Compound & Symmetry & System & Functional & Remark & Result & measured \\
\hline
fergusonite YNbO4 & - & N at the O position (NO) (4-fold site), doped with 6.25% nitrogen & GGA-PBE & doubtful & largest spin moment on one atom 0.454 μB & - \\
monoclinic MgZn2O3 & P2/m, monoclinic & neutral Zn vacancy defect (VZn) (site 3 of 3), 48-atom host supercell & GGA-PBE & doubtful: the moment doesn't fit the electron count, so bands are partly filled on this k-mesh & calculated widest gap near the Fermi level 1.440 eV; calculated gap between filled and empty levels 0.000 eV & MgZn2O3 (alloy, P63mc): band gap = 3.99 eV (film, optical transmission) \\